Calculated properties

With r2SCAN+rVV10, we obtain for Cs2Y2PaSe6 (C2/m) a mean atomic volume of 34.9 Å3/atom.
With r²SCAN, we obtain for LaZnGa$_2$Al (No. 119) a mean atomic volume of 19.9 Å3/atom.
With r²SCAN, we obtain for CeRhIn (No. 189) a mean atomic volume of 22.3 Å3/atom.
Calculations on Sc$_2$MnIr$_3$Si$_4$ (No. 115) with r²SCAN yield a mean atomic volume of 15.7 Å3/atom.
Calculations on Sc$_3$IrGaAl$_2$Ge$_2$ (No. 38) with r²SCAN yield a mean atomic volume of 17.4 Å3/atom.
Calculations on AgSe$_2$ (No. 12) with r2SCAN+rVV10 yield a mean atomic volume of 23.2 Å3/atom.
Calculations on V2Mn (I4/mmm) with r²SCAN yield a mean atomic volume of 12.4 Å3/atom.
With r2SCAN+rVV10, we obtain for C$_8$H$_8$N$_2$O$_2$ (No. 2) a mean atomic volume of 8.4 Å3/atom. In the lab, C8H8N2O2 (P-1) shows a volume of 9.05 Å³/atom (293 K, diffraction).
Calculations on Pd$_3$Sn$_2$Ge (No. 11) with r²SCAN yield a mean atomic volume of 18.4 Å3/atom.
With r²SCAN, we obtain for Ti$_2$Mo$_3$Si$_4$ (No. 62) a mean atomic volume of 14.6 Å3/atom.
With r2SCAN+U, we obtain for MgMn2O4 (P1) a mean atomic volume of 10.7 Å3/atom. Experimentally, MgMn2O4 (I41/amd) has a volume of 10.88 Å³/atom (diffraction).
With r²SCAN, we obtain for YSc$_2$S$_2$ (No. 166) a mean atomic volume of 21.1 Å3/atom.
Calculations on Ag$_2$Cr$_3$NbS$_8$ (No. 1) with r²SCAN yield a mean atomic volume of 20.8 Å3/atom.
With r²SCAN, we obtain for ScAuGa$_2$ (No. 123) a mean atomic volume of 17.3 Å3/atom.
With r2SCAN+U, we obtain for BeFe$_2$PaO$_6$ (No. 1) a mean atomic volume of 11.2 Å3/atom.
Calculations on Fr2LiNbSe4 (Fddd) with r2SCAN+rVV10 yield a mean atomic volume of 35.9 Å3/atom.
With r²SCAN, we obtain for Eu$_5$Sn$_3$H (No. 140) a mean atomic volume of 29.9 Å3/atom.
Calculations on Pt6IrFe (I4/mmm, tetragonal) with r²SCAN yield a mean atomic volume of 14.8 Å3/atom.
Calculations on ScCoC (No. 131) with r²SCAN yield a mean atomic volume of 13.0 Å3/atom.
With r²SCAN, we obtain for Li$_3$Y$_2$PuSe$_6$ (No. 12) a mean atomic volume of 23.6 Å3/atom.
Calculations on La$_2$Mg$_3$Zn$_3$ (No. 160) with r²SCAN yield a mean atomic volume of 23.0 Å3/atom.
Calculations on Fe$_2$Pt$_3$Au (No. 123) with r²SCAN yield a mean atomic volume of 14.8 Å3/atom.
With r²SCAN, we obtain for BaMgPd (No. 62) a mean atomic volume of 27.7 Å3/atom.
With r²SCAN, we obtain for RaSr$_3$F$_8$ (No. 221) a mean atomic volume of 17.5 Å3/atom.
With r2SCAN+rVV10, we obtain for TbOAt (No. 129) a mean atomic volume of 24.9 Å3/atom.
With r²SCAN, we obtain for Sr$_8$Rh$_3$IrO$_{16}$ (No. 82) a mean atomic volume of 13.8 Å3/atom.
Calculations on BaAgAs (No. 187) with r2SCAN+rVV10 yield a mean atomic volume of 27.4 Å3/atom. As measured, BaAgAs (P63/mmc) has a volume of 27.32 Å³/atom (diffraction).
With r²SCAN, we obtain for Nb$_4$GaSb$_2$ (No. 140) a mean atomic volume of 19.6 Å3/atom.
Calculations on Sc2B3C2 (Cmmm) with r²SCAN yield a mean atomic volume of 10.4 Å3/atom.
Calculations on C14H19NO5 (P-1) with r2SCAN+rVV10 yield a mean atomic volume of 8.8 Å3/atom.
Calculations on La$_3$ScTe$_6$ (No. 58) with r2SCAN+rVV10 yield a mean atomic volume of 32.4 Å3/atom.
With r²SCAN, we obtain for LaMgRh (No. 62) a mean atomic volume of 22.6 Å3/atom.